We ran GGA-PBEsol on WC-type hafnium monosulfide and found that its bulk modulus is 168 GPa. We ran GGA-PBE on KGeAsCl2 (P-6m2) (at 3 gigapascals) and found that its volume is 27.5 Å³ per atom. When SiC (Amm2) (+3% biaxial strain in the (001) plane) is calculated with GGA-PBEsol, the lowest optical phonon at the zone centre (negative if imaginary) is 184.7 cm⁻¹. We ran GGA-PBE on InAlGe (P63/mmc) (remark: doubtful: it relaxed to a cell whose proportions differ from the given one's by over 8%) and found that its density of states within about 0.2 eV of the Fermi level is 0.417 states/eV per atom. When Mo2VReS8 (Pmm2) is calculated with r²SCAN+D3(BJ), the energy of formation is -0.91 eV per atom. We ran GGA-PBE on wurtzite AlN (P63mc) and found that its volume is 10.7 Å³ per atom. In the lab, AlN (P63mc) shows a volume of 10.43 Å³/atom (diffraction). We ran GGA-PBE on GaAl2As3 (Cm) (Cm-ordered, unlike-pair fraction 44%) and found that its calculated band gap is 0.99 eV. When Pt3S4Se2 (P-3m1) (+1.5% biaxial strain in the (0001) plane) is calculated with rVV10, the energy relative to the unstrained cell is 4.888 meV/atom and the mean in-plane stress, positive in tension is 2.609 GPa. We ran GGA-PBEsol on AlGaN2 (P3m1) and found that its volume is 10.9 Å³ per atom. When Ga7AlP3As5 (Cm) (under uniaxial strain of -1.5% in the [001] direction) is calculated with PET-OMAD-S (machine-learned potential), the energy relative to the unstrained cell is 1.583 meV/atom and the uniaxial stress, positive in tension is -1.562 GPa. When Ga3AlP2As2 (Pmm2) is calculated with GGA-PBE, the calculated band gap is 1.09 eV. We ran rev-vdW-DF2 on Mo2STe3 (P3m1) and found that its energy of formation is -0.40 eV per atom. When SbNbN2Cl2 (R3m) (applied [1-100]–[0001] shear of +4.5%) is calculated with PBE+D3(BJ), the energy relative to the unstrained cell is 1.286 meV/atom and the shear stress is 0.554 GPa. When Ga2AsBi (P-4m2) (-1.5% biaxial strain in the (110) plane) is calculated with SevenNet-0 (machine-learned potential), the lowest optical phonon at the zone centre (negative if imaginary) is 60.14 cm⁻¹. When Al4Te2SeS (P3m1) (at 0.5 gigapascals) is calculated with PBE+D3(BJ), the change in volume is -1.717 %. We ran DFT-LDA on titanium monosilicide (Cmmm) (under uniaxial strain of -2% in the [100] direction) and found that its lowest optical phonon at the zone centre (negative if imaginary) is 120.1 cm⁻¹. When MgZn5O6 (P3m1) (-1.5% biaxial strain in the (10-10) plane) is calculated with PET-OMAD-S (machine-learned potential), the volume is 11.7 Å³ per atom. When KLiTa2O6 (Cmmm) is calculated with HSE06@PBE, the calculated band gap is 3.96 eV. When PdZnP4 (Pc) (-3% uniaxial strain along [001]) is calculated with GGA-PBE (remark: doubtful: the gap is so narrow that the bands may be inverted), the mean electron mass is 0.29 electron masses. When MgHg3S3Se (Pm) is calculated with PET-MAD-S 1.6 (machine-learned potential), the volume is 26.1 Å³ per atom. We ran GFN1-xTB (tight binding) on W2S3Se (P3m1) (remark: doubtful: it relaxed to a cell whose proportions differ from the given one's by over 8%) and found that its volume is 17.4 Å³ per atom. When 1T-chromium diselenide is calculated with DFT-LDA, the net moment is 0.73 μB per atom. We ran SCAN on AlB3As4 (P-6m2) and found that its calculated band gap is 0.00 eV. When BaPbTiO4 (I4mm) is calculated with MACE-MPA-0 (machine-learned potential), the lowest optical phonon at the zone centre (negative if imaginary) is -112.1 cm⁻¹. We ran HSEsol on Pb2ZrSnO6 (Amm2) (remark: doubtful: it includes the strain energy of another functional's geometry) and found that its energy relative to the Pmm2 order is -6.983 meV/atom. We ran GGA-PBE on tungsten triselenide (P-421m) and found that its volume is 43.2 Å³ per atom. When rock-salt CaTe (Fm-3m) is calculated with GGA-PBE, the energy of formation is -1.64 eV per atom. When it is measured, the formation enthalpy is -65 kcal/mol, or -1.41 eV/atom (NaCl type, 298 K). When In2CuSn3 (P63/mmc) is calculated with GGA-PBEsol, the calculated band gap is 0.00 eV. When AuAg3 (Pmmn) is calculated with GGA-PBE, the calculated band gap is 0.00 eV. We ran GGA-PBE on ScGaAlN3 (Imm2) and found that its bulk modulus is 211 GPa. We ran PET-MAD-S 1.6 (machine-learned potential) on a two-dimensional crystal of Sb2TaNbSe8 and found that its energy of formation is -0.56 eV per atom. When BaPbTi2O6 (Pmm2) (+2% strain along the [001] axis, no transverse cell relaxation) is calculated with r²SCAN (remark: doubtful), the mean electron mass is 0.76 electron masses.